Calculated properties

compound  space group  system  expt.  functional  remark  result
Ti2Co3Al intermetallic  P4/mmm, no. 123  -2.25% equibiaxial strain in (001)  -  r2SCAN  -  N(E) within ~0.2 eV of EF 0.388 states/eV per atom; spin polarization near the Fermi level 65.38 %; maximum site-projected spin moment 1.254 μ_B
MnAlBSnO6  R3, no. 146  -  -  HSE06  doubtful: it includes the strain energy of another functional's geometry  formation energy from the elements -2.18 eV/atom
TbPtC2 (terbium platinum carbide)  Amm2, no. 38  ε_[100] = -1%, uniaxial  -  PBEsol  -  a 3.557 Å; cell length b 4.702 Å; lattice constant c 6.431 Å; ρ 11.67 g/cc; average nearest-neighbour interatomic distance 1.881 Å; shortest C–X distance (X in the first shell) 1.374 Å
Sb4S2SeTe3  Imm2, no. 44  -  -  MACE-MPA-0 (machine-learned potential)  without LO-TO splitting  highest phonon wavenumber at q = 0 (without LO–TO splitting) 214 cm-1
ZrNi2Ge3 (zirconium nickel germanide)  I4/mmm, no. 139  -  -  r2SCAN  -  cell volume per atom 15.3 Å3/atom
Ru2Co3Si10 (ruthenium cobalt silicide)  R-3m, no. 166  P = 2.5 GPa  -  PBEsol  -  cell volume per atom 13.2 Å3/atom
GeSi11  P31m, no. 157  -  -  PET-OMAD-S (machine-learned potential)  -  GH 48.68 GPa; Young's modulus E in the Hill approximation 122.3 GPa; elastic modulus C11 152.0 GPa; elastic modulus C12 55.01 GPa; elastic modulus C13 37.88 GPa; elastic modulus C33 185.9 GPa
Cs2PbCrCl6 (cesium lead chromium chloride)  Fm-3m, no. 225  FM  -  r2SCAN  -  formation energy from the elements -1.77 eV/atom
Fe3Co4Ni5 intermetallic  Pmm2, no. 25  -  -  PET-OMat-S (machine-learned potential)  -  cell volume per atom 11.0 Å3/atom
Sn3CuNi2 intermetallic  R-3c, no. 167  -  -  SevenNet-l3i5 (machine-learned potential)  -  formation energy from the elements -0.16 eV/atom
Mg2Zn3O5 (magnesium zinc oxide)  Imm2, no. 44  -1.5% equibiaxial strain in (001)  -  r2SCAN  -  a 3.188 Å; cell length b 15.91 Å; lattice constant c 4.626 Å; ρ 4.596 g/cc; average nearest-neighbour interatomic distance 1.961 Å; shortest Mg–X distance (X in the first shell) 1.954 Å
In2B2Al3Sb7  R3m, no. 160  -  -  PET-OMat-S+D3(BJ) (machine-learned potential)  without LO-TO splitting  highest phonon wavenumber at q = 0 (without LO–TO splitting) 532 cm-1
C16H22O8  P-1  at 3 GPa  -  HSE06+D3(BJ)  -  frequency of the lowest Γ-point optical mode (negative values denote imaginary frequencies) 69.38 cm-1
Ti3IrPdIn3 intermetallic  P-6, no. 174  -  -  PBEsol+DMFT  -  largest screened d-shell local moment in the paramagnetic phase 0.217 μ_B; maximum instantaneous local moment of a d shell 1.631 μ_B; mass enhancement m*/m 1.209
Zn3SnSeTe3  R3m, no. 160  -  -  PBEsol  -  formation energy from the elements -0.25 eV/atom
La4PdO8  Cmmm  -  -  PBEsol  doubtful: two programs disagree under PBEsol  calculated min. direct gap 1.315 eV
Ge3Si4C5  P3m1, no. 156  -  -  PBEsol  -  formation energy from the elements 0.59 eV/atom
La3CuSnSe7 (lanthanum copper tin selenide)  P6_3, no. 173  -  -  PBEsol0  -  calculated min. direct gap 3.049 eV
Cr3P2 (chromium phosphide)  P4/mbm, no. 127  -  -  PBEsol  -  ρ 6.312 g/cc; average nearest-neighbour interatomic distance 2.301 Å; a 5.888 Å; lattice constant c 3.307 Å; mean distance between the P site and its first-shell neighbors 2.265 Å
Al4NP2Sb  Amm2  +1.5% shear strain between [010] and [001]  -  BEEF-vdW  -  N(E) within ~0.2 eV of EF 0.148 states/eV per atom; strain-induced change in total energy 0.805 meV per atom; shear stress σs 0.858 GPa
FeRu3  I4/mmm  -  -  PBEsol  not the ground state  cell volume per atom 12.7 Å3/atom
TlGaSSe  P6_3mc, no. 186  -  -  r2SCAN+D3(BJ)  -  calculated min. direct gap 0.438 eV
SnSe3 (tin selenide)  P4/nmm, no. 129  -  -  r2SCAN  doubtful: it relaxed to a cell whose proportions differ from the given one's by over 8%  cell volume per atom 26.3 Å3/atom
VFe2Al  Fm-3m  -0.5% biaxial strain in the (001) plane  -  r2SCAN  -  ρ 7.004 g/cc; average nearest-neighbour interatomic distance 2.444 Å; shortest Fe–X distance (X in the first shell) 2.444 Å; first-shell Fe bond distance (max.) 2.444 Å; strain perpendicular to the (001) plane 0.286 %
Zr6N (zirconium nitride)  P-31m, no. 162  -  -  LDA  -  N(E) within ~0.2 eV of EF 0.942 states/eV per atom
CaZnOS  Cmc2_1, no. 36  -  -  r2SCAN  -  cell volume per atom 17.3 Å3/atom
WNi2  Cmcm  -  -  PBEsol  -  calculated VBM–CBM gap 0.00 eV
Y2CrNiGe4 (yttrium chromium nickel germanide)  Amm2, no. 38  -  -  PBEsol  not the ground state  cell volume per atom 18.1 Å3/atom
Cl  P2_1/c, no. 14  -  Cl (Cmce): volume = 29.12 Å³/atom (160 K, diffraction)  SevenNet-l3i5+D3(BJ) (machine-learned potential)  doubtful: it relaxed to a cell whose proportions differ from the given one's by over 8%  cell volume per atom 28.1 Å3/atom
FeRh2S4 (iron rhodium sulfide)  P-1, no. 2  ε_[001] = +1%, uniaxial  -  HSE06  -  net spin moment 0.00 μB per atom
GeC  R3m  on the lattice of SiC  -  r2SCAN  -  electron effective mass m* 0.45 mₑ
VMn2Si (vanadium manganese silicide)  P4/mmm, no. 123  +3% equibiaxial strain in (001)  -  PBEsol  -  N(E) within ~0.2 eV of EF 0.760 states/eV per atom; average electron speed at the Fermi level 2.427 10⁵ m/s; spin polarization near the Fermi level -58.42 %; maximum site-projected spin moment 0.602 μ_B; E_MAE (easy axis > 0) -0.021 meV per atom; Ku -0.300 MJ/m³